DFT results

SrIr$_3$B$_2$ (P6/mmm)
functional: HSE
remark: without LO-TO splitting
highest phonon wavenumber at q = 0 (without LO–TO splitting): 660 1/cm

MoVS$_2$Se$_2$ (P3m1), pressurized to 4 GPa
functional: HSE12s
highest spin magnetic moment among all atomic sites: 1.176 μB

Co2NiIn3 (P4/mmm)
functional: r²SCAN
a: 3.126 angstrom
c-axis length: 9.278 angstrom
density: 9.545 g/cm^3
avg. NN distance r$_{NN}$: 2.692 angstrom
average distance from In to its 8 nearest neighbors: 2.697 angstrom

stannite Cu2CdSnSe4 (I-42m), +4.5% uniaxial strain along [001]
functional: HSEsol
mean atomic volume: 24.1 Å³ per atom
measured: unstrained Cu2CdSnSe4 (I-42m): volume = 24.26 Å³/atom (diffraction)

BaCaSb$_2$N$_2$ (P-4m2)
functional: r2SCAN+SOC
remark: doubtful
DOS within ~0.2 eV of E$_F$: 0.389 states/eV per atom

Y2CuIn (Fm-3m)
functional: LDA
second-order elastic constant C$_{44}$: 38.77 GPa
Poisson's ratio ν$_H$ in the Hill approximation: 0.329
longitudinal sound speed in the polycrystalline material: 4.200 km s⁻¹
polycrystalline shear wave velocity: 2.120 km s⁻¹
θ$_D$ from the mean sound velocity: 251.2 K

AgAuSn$_8$ (C222), -2% (100) biaxial strain
functional: r2SCAN+SOC
DOS within ~0.2 eV of E$_F$: 0.443 states/eV per atom
mean biaxial stress (tension positive): -1.370 GPa

Cu$_2$ZnSnSe$_2$S$_2$ (P-42$_1$m), (2,2) superlattice
functional: r²SCAN
formation energy from the elements: -0.52 eV atom⁻¹

YCu$_2$Sn (Fm-3m)
functional: GGA-PBEsol
DOS within ~0.2 eV of E$_F$: 0.275 states/eV per atom
mean Fermi speed: 9.047 10⁵ m/s
G$_{VRH}$: 39.01 GPa
Young's modulus (Voigt–Reuss–Hill average): 103.6 GPa
directionally averaged bare plasma frequency: 5.806 eV
product of resistivity and electron mean free path, averaged over directions: 13.55 10⁻¹⁶ Ω m²

W4Rh (R-3m)
functional: rMGGAC
DOS within ~0.2 eV of E$_F$: 1.123 states/eV per atom

VMo$_5$Al$_2$ (P-4m2)
functional: SevenNet-0 (machine-learned potential)
formation energy from the elements: -0.25 eV atom⁻¹

BaLi$_3$ (Pmmm)
functional: GGA-PBEsol
density: 2.201 g/cm^3
avg. NN distance r$_{NN}$: 3.135 angstrom
a: 3.862 angstrom
b: 3.913 angstrom
c-axis length: 7.894 angstrom
average distance from the Li site to the atoms in its nearest-neighbour shell: 3.418 angstrom